- rock-salt GaP: PBEsol density of states within about 0.2 eV of the Fermi level 0.528 states/eV per atom, mean Fermi velocity 8.390 10⁵ m/s, energy relative to the zinc blende structure 347.2 meV/atom
- ZrTiSi2 in Pmmn: rSCAN density of states within about 0.2 eV of the Fermi level 0.371 states/eV per atom
- NiSbTe4 in P2/m, (010)-plane biaxial strain: +1.6%: PBE+D3(BJ) density of states within about 0.2 eV of the Fermi level 0.593 states/eV per atom, energy relative to the unstrained cell 4.156 meV/atom, mean in-plane stress, positive in tension 1.536 GPa
- Ga4InAsSb4 in R3m, (0001)-plane biaxial strain: +1%: PBEsol density of states within about 0.2 eV of the Fermi level 0.054 states/eV per atom, energy relative to the unstrained cell 1.733 meV/atom, mean in-plane stress, positive in tension 1.043 GPa
- ordered Ge0.2Si0.8C in Cm, (100)-plane biaxial strain: +3%: GFN1-xTB (tight binding) density of states within about 0.2 eV of the Fermi level 0.074 states/eV per atom, energy relative to the unstrained cell 10.55 meV/atom, mean in-plane stress, positive in tension 3.304 GPa
- AlFeBi2O6 in P4/mmm, at p = 12 GPa: revPBE density of states within about 0.2 eV of the Fermi level 0.292 states/eV per atom, spin polarisation near the Fermi level -57.38 %
- Ni3Pd3GeSi2 in Pm, ε = +3% along [100], all other strain components zero: PBEsol density of states within about 0.2 eV of the Fermi level 0.255 states/eV per atom, energy relative to the unstrained cell 8.919 meV/atom, uniaxial stress, positive in tension 7.157 GPa
- Zn3Hf in I4/mmm: r2SCAN density of states within about 0.2 eV of the Fermi level 0.298 states/eV per atom
- TaP2 in C2/m, in the MoP2 lattice: PBE density of states within about 0.2 eV of the Fermi level 0.103 states/eV per atom
- ZnGeSi2N4 in I-4: PBE density of states within about 0.2 eV of the Fermi level 0.056 states/eV per atom
- TaFePb2O6 in P4/mmm: r2SCAN (remark: not the ground state) density of states within about 0.2 eV of the Fermi level 0.083 states/eV per atom, spin polarisation near the Fermi level -51.27 %, largest spin moment on one atom 3.881 μB [experimental value: TaFePb2O6 (alloy, R3m): ordered moment = 3.08 μB (for Fe, 10 K, neutron powder diffraction)]
- NiRu2 in P-3m1: r2SCAN density of states within about 0.2 eV of the Fermi level 1.367 states/eV per atom, mean Fermi velocity 3.774 10⁵ m/s
- NiCoAs2 in P-3m1: PBE density of states within about 0.2 eV of the Fermi level 0.675 states/eV per atom, mean Fermi velocity 4.373 10⁵ m/s
- Al2CoIr in Fm-3m, +2% [111] uniaxial strain: PBEsol density of states within about 0.2 eV of the Fermi level 0.393 states/eV per atom, mean Fermi velocity 3.572 10⁵ m/s, energy relative to the unstrained cell 4.910 meV/atom, uniaxial stress, positive in tension 6.175 GPa
- rock-salt LaS in Fm-3m: PW91 density of states within about 0.2 eV of the Fermi level 0.587 states/eV per atom, mean Fermi velocity 6.861 10⁵ m/s
- gray antimony (Sb), sheared by +2.25% between the [0001] and [1-100] axes: PBEsol+D3 (remark: doubtful: the k-mesh, or the interpolation on it, may be too coarse) density of states within about 0.2 eV of the Fermi level 0.092 states/eV per atom
- Sc6GaC2Bi in P4/mmm, +3% [001] uniaxial strain: TPSS density of states within about 0.2 eV of the Fermi level 0.523 states/eV per atom
- ordered GaTe0.5Se0.5 in R-3m, (11-20)-plane biaxial strain: +2%: revPBE density of states within about 0.2 eV of the Fermi level 0.421 states/eV per atom
- ordered TiGa0.5Al0.5 in P4/mmm, +3% [110] uniaxial strain: LDA density of states within about 0.2 eV of the Fermi level 0.845 states/eV per atom, mean Fermi velocity 3.431 10⁵ m/s
- Si2GeSn in R3m, -1.5% uniaxial strain along [11-20], other dimensions held: r2SCAN density of states within about 0.2 eV of the Fermi level 0.031 states/eV per atom, energy relative to the unstrained cell 2.447 meV/atom, uniaxial stress, positive in tension -2.151 GPa
- TiZrCr2N4 in Pmm2, +1% [010] uniaxial strain: PBEsol density of states within about 0.2 eV of the Fermi level 0.269 states/eV per atom, spin polarisation near the Fermi level -49.57 %, largest spin moment on one atom 2.269 μB, energy relative to the unstrained cell 1.430 meV/atom, uniaxial stress, positive in tension 4.920 GPa
- face-centered cubic Pd: PBE density of states within about 0.2 eV of the Fermi level 2.245 states/eV per atom, mean Fermi velocity 2.794 10⁵ m/s, shear modulus (Hill average) 43.54 GPa, Young's modulus (Hill average) 120.3 GPa, elastic constant C11 202.2 GPa, elastic constant C12 153.3 GPa [experimental value: shear modulus = 43.44 GPa (fcc (A1)), Young's modulus = 124 GPa (fcc), C11 = 222.13 GPa (single crystal, 293 K, ultrasonic), C12 = 176 GPa (fcc, 298 K)]
- α-Sn, (001)-plane biaxial strain: -1.5%: r2SCAN density of states within about 0.2 eV of the Fermi level 0.028 states/eV per atom, energy relative to the unstrained cell 3.569 meV/atom, mean in-plane stress, positive in tension -1.097 GPa
- Zn3Cd3C2Te2 in Cmm2, (001)-plane biaxial strain: +3.6%: rSCAN (remark: doubtful) density of states within about 0.2 eV of the Fermi level 0.207 states/eV per atom